AlB2-type hafnium diboride, -1.5% uniaxial strain along [0001] | DFT-r2SCAN | cell volume per atom: 9.8 Å³/atom [experimental value: unstrained HfB2 (P6/mmm): volume 9.90 Å³/atom (diffraction)]
orthorhombic InAlSb2 (space group Pmn21), +0.75% biaxial strain in the (100) plane | SevenNet-l3i5 (machine-learned potential) | cell volume per atom: 33.4 Å³/atom
monoclinic titanium orthosilicate (space group P2) | MACE-MPA-0 (machine-learned potential) | cell volume per atom: 16.1 Å³/atom
ZrCoAs (space group P-42m) | RPBE | cell volume per atom: 17.7 Å³/atom
tetragonal MgCuNCl (space group I-4m2) | PET-MAD-S 1.6 (machine-learned potential) | cell volume per atom: 13.4 Å³/atom
C15 TaCo2 | CHGNet 0.3.0 (machine-learned potential) | cell volume per atom: 12.7 Å³/atom [experimental value: volume 12.59 Å³/atom (diffraction)]
zinc-blende iron mononitride, at 3 GPa | DFT-PBE (remark: doubtful) | cell volume per atom: 9.5 Å³/atom [experimental value: FeN (F-43m) at ambient pressure: volume 9.99 Å³/atom (diffraction)]
trigonal SiGe (space group P-3m1) | DFT-PBEsol | cell volume per atom: 21.7 Å³/atom
monoclinic InGaAsSb (space group Pm) | DFT-PBEsol | cell volume per atom: 28.4 Å³/atom
tetragonal BaPbZr2O6 (space group P4/mmm), +0.5% biaxial strain in the (001) plane | PET-OMAD-S (machine-learned potential) | cell volume per atom: 14.5 Å³/atom
tetragonal BaPbSn2O6 (space group P4/nbm) | DFT-PBE | cell volume per atom: 14.4 Å³/atom
Th3P4-type hafnium(IV) nitride | DFT-PBE | cell volume per atom: 10.8 Å³/atom [experimental value: volume 10.75 Å³/atom (diffraction)]
monoclinic SnWO5 (space group Pm), +1.6% biaxial strain in the (001) plane | DFT-PBEsol | cell volume per atom: 14.0 Å³/atom
orthorhombic Mn3Ni3Sn2 (space group Amm2), -1.2% biaxial strain in the (001) plane | SevenNet-l3i5 (machine-learned potential) | cell volume per atom: 13.6 Å³/atom
hexagonal InGaS2 (space group P-6m2) | PBE+D3(BJ) | cell volume per atom: 23.7 Å³/atom
zinc-blende cadmium selenide (space group F-43m), -0.75% biaxial strain in the (111) plane | DFT-PBEsol | cell volume per atom: 28.0 Å³/atom [experimental value: unstrained CdSe (P63mc): volume 28.05 Å³/atom (diffraction)]